Simulation summary

Crystal & Symmetry & expt. & Functional & Remark & Result \\
\hline
CuInMo2O8 & C2/c & - & r²SCAN & - & electronic dielectric constant 10.0; ionic dielectric constant 12.2; refractive index (RI) 3.17; linear birefringence 0.703; reflectivity below the band gap 0.271; α$_{e}$ 24.6 Å³ per formula unit \\
LaHfO$_{2}$N & I2$_{1}$2$_{1}$2$_{1}$ & - & HSE06 & - & electronic dielectric constant 5.41; refractive index (RI) 2.33; linear birefringence 0.128; reflectivity below the band gap 0.159; α$_{e}$ 9.89 Å³ per formula unit \\
Te$_{3}$SeO$_{8}$ & P$\bar{1}$ & - & r2SCAN and r2SCAN+rVV10 & - & electronic dielectric constant 4.74; ionic dielectric constant 13.0; refractive index (RI) 2.18; linear birefringence 0.126; reflectivity below the band gap 0.137; α$_{e}$ 23.1 Å³ per formula unit \\
olivine LiMgAsO$_{4}$ & - & - & r²SCAN & - & electronic dielectric constant 2.86; ionic dielectric constant 4.88; refractive index (RI) 1.69; linear birefringence 0.046; reflectivity below the band gap 0.066; α$_{e}$ 6.88 Å³ per formula unit \\
BaZn(CO$_{3}$)$_{2}$ & R$\bar{3}$ & - & r²SCAN & has imaginary modes & electronic dielectric constant 2.90; refractive index (RI) 1.70; linear birefringence 0.190; reflectivity below the band gap 0.068; α$_{e}$ 11.5 Å³ per formula unit; highest polar LO phonon frequency 1552 cm⁻¹ \\
SrZnIrO$_{5}$ & C2/c & - & HSE06 & - & electronic dielectric constant 6.69; refractive index (RI) 2.59; linear birefringence 0.307; reflectivity below the band gap 0.196; α$_{e}$ 16.3 Å³ per formula unit \\
CrSnRuO$_{6}$ & P4$_{2}$nm & - & PBEsol+U & - & electronic dielectric constant 12.1; ionic dielectric constant 9.12; refractive index (RI) 3.47; linear birefringence 0.117; reflectivity below the band gap 0.306; α$_{e}$ 18.4 Å³ per formula unit \\
PrTa$_{3}$O$_{9}$ & P2$_{1}$/m & - & HSE06 & - & electronic dielectric constant 4.51; refractive index (RI) 2.12; linear birefringence 0.122; reflectivity below the band gap 0.129; α$_{e}$ 21.8 Å³ per formula unit \\
Ag$_{3}$InTiSe$_{4}$ & P$\bar{4}$3m & - & HSE06 & - & electronic dielectric constant 6.88; refractive index (RI) 2.62; linear birefringence 0.000; reflectivity below the band gap 0.201; α$_{e}$ 39.3 Å³ per formula unit \\
CaSc$_{2}$TiO$_{6}$ & R3 & - & r²SCAN & - & electronic dielectric constant 4.49; ionic dielectric constant 16.5; refractive index (RI) 2.12; linear birefringence 0.075; reflectivity below the band gap 0.129; α$_{e}$ 15.2 Å³ per formula unit \\
Ag(BF4)2 & C2/m & - & HSE06 & - & electronic dielectric constant 2.29; refractive index (RI) 1.51; linear birefringence 0.220; reflectivity below the band gap 0.042; α$_{e}$ 8.79 Å³ per formula unit \\
SrAlO(BO$_{3}$) & Pccn & - & HSE06 & - & electronic dielectric constant 2.60; refractive index (RI) 1.61; linear birefringence 0.030; reflectivity below the band gap 0.055; α$_{e}$ 7.63 Å³ per formula unit \\
SrAu2F12 & P-4m2 & - & r2SCAN and r2SCAN+rVV10 & has imaginary modes & electronic dielectric constant 2.48; refractive index (RI) 1.57; linear birefringence 0.011; reflectivity below the band gap 0.050; α$_{e}$ 18.9 Å³ per formula unit; highest polar LO phonon frequency 681 cm⁻¹ \\
InGa$_{2}$N$_{3}$ & Cc & InGa2N3 (alloy, P63mc): electronic permittivity = 5.48 (film, NIR-UV spectroscopic ellipsometry) & r²SCAN & - & electronic dielectric constant 6.37; ionic dielectric constant 4.91; refractive index (RI) 2.52; linear birefringence 0.018; reflectivity below the band gap 0.187; α$_{e}$ 11.6 Å³ per formula unit \\
BaZrWO$_{6}$ & P$\bar{3}$1c & - & r²SCAN & - & electronic dielectric constant 3.83; ionic dielectric constant 13.7; refractive index (RI) 1.96; linear birefringence 0.253; reflectivity below the band gap 0.105; α$_{e}$ 16.6 Å³ per formula unit \\
CaLaAlO$_{4}$ & I4mm & - & HSE06 & - & electronic dielectric constant 3.79; refractive index (RI) 1.95; linear birefringence 0.019; reflectivity below the band gap 0.103; α$_{e}$ 9.73 Å³ per formula unit \\
Ba$_{3}$Si$_{4}$P$_{6}$ & P2$_{1}$/m & - & r²SCAN & - & electronic dielectric constant 8.60; refractive index (RI) 2.93; linear birefringence 0.191; reflectivity below the band gap 0.241; α$_{e}$ 54.2 Å³ per formula unit; highest polar LO phonon frequency 502 cm⁻¹ \\
Bi2Cu5B4O14 & P-1 & - & HSE06 & - & electronic dielectric constant 3.74; refractive index (RI) 1.93; linear birefringence 0.176; reflectivity below the band gap 0.101; α$_{e}$ 34.0 Å³ per formula unit \\
Ag2CdGeTe4 & I-4 & - & r2SCAN and r2SCAN+rVV10 & - & electronic dielectric constant 11.7; ionic dielectric constant 2.22; refractive index (RI) 3.42; linear birefringence 0.085; reflectivity below the band gap 0.300; α$_{e}$ 47.2 Å³ per formula unit \\
ThAgPO & P4/nmm & - & HSE06 & - & electronic dielectric constant 11.3; refractive index (RI) 3.36; linear birefringence 0.473; reflectivity below the band gap 0.293; α$_{e}$ 12.9 Å³ per formula unit \\
HoAlO3 & Pnma & - & HSE06 & - & electronic dielectric constant 3.70; refractive index (RI) 1.92; linear birefringence 0.029; reflectivity below the band gap 0.100; α$_{e}$ 5.69 Å³ per formula unit \\
marcasite-type RuTe$_{2}$ & Pnnm & - & HSE06 & - & electronic dielectric constant 14.9; refractive index (RI) 3.86; linear birefringence 0.442; reflectivity below the band gap 0.347; α$_{e}$ 13.6 Å³ per formula unit \\
Lu$_{5}$Y$_{3}$O$_{12}$ & I2$_{1}$2$_{1}$2$_{1}$ & - & HSE06 & - & electronic dielectric constant 3.59; refractive index (RI) 1.90; linear birefringence 0.002; reflectivity below the band gap 0.096; α$_{e}$ 31.6 Å³ per formula unit \\
Ba2CuO2I & P21/m & - & r2SCAN and r2SCAN+rVV10 & - & electronic dielectric constant 3.77; ionic dielectric constant 4.31; refractive index (RI) 1.94; linear birefringence 0.058; reflectivity below the band gap 0.103; α$_{e}$ 19.2 Å³ per formula unit \\